Computed values

In6AlAs7 [#1] / r²SCAN / calculated largest gap near E_F: 0.374 eV / calculated energy of the lowest unoccupied state relative to the highest occupied state: 0.374 eV
ordered Cd0.5Zn0.5Cl2 [#12], two-dimensional (2D) nanosheet, 1-layer / RPBE+D3 / VBM depth below vacuum: 7.8 eV
Hf2Zr4Ni3Pt3Ge6 [#115] / LDA (remark: doubtful: it includes the strain energy of another functional's geometry) / excess enthalpy over a mechanical mixture of P-4m2 Zr2NiPtGe2 and P-4m2 Hf2NiPtGe2: 0.028 meV atom⁻¹
Be2MnCo [Fm-3m], neutral Mn vacancy, 32-atom cell, from the pure elements / MACE-MPA-0 (machine-learned potential) / ΔE_f: 1.2 eV
beta-GaAlO3 / HSE06@PBE / calculated lowest direct bandgap: 5.059 eV; vs experimental value: GaAlO3 (alloy, R-3c): band gap = 6.45 eV (film, XPS energy-loss onset)
TiMoS4 [P-6m2], neutral S interstitial, 24-atom cell / GFN1-xTB (tight binding) (remark: doubtful: it relaxed to a cell whose proportions differ from the given one's by over 8%) / DOS within ~0.4 eV of E_F: 0.374 states/eV per atom
mercury(II) sulfate [#31] / LDA / calculated E_g: 1.5 eV; vs experimental value: band gap = 4.13 eV (298 K, UV-Vis-NIR transmittance)
rock-salt aluminium nitride / PBE0@PBE / calculated largest gap near E_F: 6.495 eV / calculated energy of the lowest unoccupied state relative to the highest occupied state: 6.495 eV; vs experimental value: AlN (wurtzite, P63mc): band gap = 6.1 eV (0 K)